Calculated properties

Mg2Ti4CN (P-3m1), -1% uniaxial strain along [0001] by HSE -> theoretical band gap 0.00 eV
tetragonal Pb4SeSnTe4 (#139) by GGA-PBEsol -> extinction coefficient at 193 nm 1.686
MgHg3Te4 (R3m) by r²SCAN -> volume 35.1 Å³/atom
orthorhombic Al2CoIr2Ti2V (#23) by GGA-PBEsol -> density of states within about 0.4 eV of the Fermi level 0.562 states/eV per atom, spin polarisation near the Fermi level -30.47 %, largest spin moment on one atom 1.630 μB, energy relative to the P-4m2 order with 100% unlike pairs 19.31 meV/atom
monoclinic Bi4Sb2Se9 (#8) by r²SCAN+D3(BJ) -> volume 28.4 Å³/atom
tetragonal CoMnTi6 (#139), under 3 GPa by r²SCAN -> lattice constant a 4.188 Å, lattice constant c 13.43 Å, density 5.656 g/cm³, mean distance to the nearest neighbour 2.613 Å, shortest distance from Mn to its first shell of neighbours 2.551 Å, longest distance from Mn to its first shell of neighbours 2.551 Å
orthorhombic BiCu2H4S2Sb (#38) by GGA-PBEsol -> density of states within about 0.2 eV of the Fermi level 0.057 states/eV per atom
trigonal Al2In2STe3 (#156), +1% equibiaxial strain in (0001) by r²SCAN+D3(BJ) -> theoretical smallest direct gap 0.712 eV
thortveitite (scandium disilicate), under 5 GPa by GGA-PBEsol -> mean electron effective mass 1.86 m_e
orthorhombic GaTi5 (#65) by HSE -> density of states within about 0.2 eV of the Fermi level 0.884 states/eV per atom, shear modulus (Hill average) 60.33 GPa, Young's modulus (Hill average) 155.8 GPa, Poisson's ratio (Hill average) 0.291, longitudinal speed of sound in a polycrystal 6.301 km/s, transverse speed of sound in a polycrystal 3.418 km/s
orthorhombic Ge4MnSe5 (#71) by GGA-PBEsol -> largest spin moment on one atom 4.207 μB
rhombohedral As3CdCsO6 (#146) by MACE-MPA-0 (machine-learned potential) -> volume 21.7 Å³/atom
trigonal SeSn2Te3Zn2 (#156) by r²SCAN+rVV10 -> mean electron effective mass 0.48 m_e
CdSiAs2 (Pmn21) by HSE -> theoretical band gap 0.00 eV; vs experiment: CdSiAs2 (I-42d): band gap = 1.6 eV
tetragonal Al3FeIr4 (#123) by r²SCAN -> lattice constant a 4.245 Å, lattice constant c 5.979 Å, density 13.96 g/cm³, mean distance to the nearest neighbour 2.594 Å
tetragonal Al2N5Sc3 (#119) by r²SCAN+rVV10 -> volume 12.7 Å³/atom
PtPdSi2 (Fm-3m) by LDA (VWN) -> density of states within about 0.2 eV of the Fermi level 0.316 states/eV per atom, mean Fermi velocity 9.272 10⁵ m/s
monoclinic AuTa2 (#12), at the lattice parameters of V2Au by HISS -> density of states within about 0.2 eV of the Fermi level 0.500 states/eV per atom
cubic Pt3Tl7 (#229), at the lattice parameters of Pt3In7 by OFR2 (remark: doubtful) -> density of states within about 0.4 eV of the Fermi level 0.295 states/eV per atom
trigonal CrF6Ga (#147) by GGA-PBEsol -> formation energy -2.60 eV/atom
tetragonal AsCuFSr (#129) by GGA-PBEsol -> elastic constant C33 76.43 GPa, elastic constant C44 40.25 GPa, Poisson's ratio (Hill average) 0.296, longitudinal speed of sound in a polycrystal 4.358 km/s, transverse speed of sound in a polycrystal 2.347 km/s, elastic Debye temperature 299.7 K
Al4PAs3 (Amm2) by GFN1-xTB (tight binding) (remark: without LO-TO splitting) -> highest zone-center phonon frequency 392 cm-1
In3GaBAs5 (R3m) by r²SCAN -> theoretical band gap 0.00 eV
α-MoB2 (P6/mmm), -1% uniaxial strain along [1-100] by r²SCAN -> theoretical band gap 0.00 eV; vs experiment: unstrained MoB2 (hexagonal, P6/mmm): band gap = 0 eV (metallic, no gap)
tetragonal Co2PdSi2 (#127), -1.2% equibiaxial strain in (100) by MACE-MPA-0 (machine-learned potential) -> energy relative to the unstrained cell 2.907 meV/atom, mean in-plane stress, positive in tension -3.383 GPa
Fe4CoIn2 (R-3m), +1.5% uniaxial strain along [0001], other dimensions held by PBEsol+DMFT -> theoretical band gap 0.00 eV
trigonal Mo2O8W (#164), biaxially strained by +3% in the (001) plane, cell otherwise fixed by PBEsol+DMFT -> largest lasting moment of a d shell in the paramagnet 0.124 μB, largest instantaneous moment of a d shell 1.594 μB, mass enhancement of the quasiparticles 1.071
wurtzite InSb (P63mc), +1.2% uniaxial strain along [0001] by HSE (remark: doubtful: the k-mesh, or the interpolation on it, may be too coarse) -> uniaxial stress, positive in tension 1.110 GPa
rhombohedral Fe7Nb6 (#166) by PET-OMat-S (machine-learned potential) -> volume 14.2 Å³/atom
orthorhombic Ge2SrTe3 (#71) by r²SCAN -> formation energy -0.58 eV/atom
beta-tin monoselenide (#63) by r²SCAN+rVV10 -> theoretical band gap 0.29 eV; vs experiment: SnSe (phase not stated): band gap = 0.9 eV (indirect, bulk)
Zr4TaC4 (I4/m) by AM05 -> density of states within about 0.2 eV of the Fermi level 0.475 states/eV per atom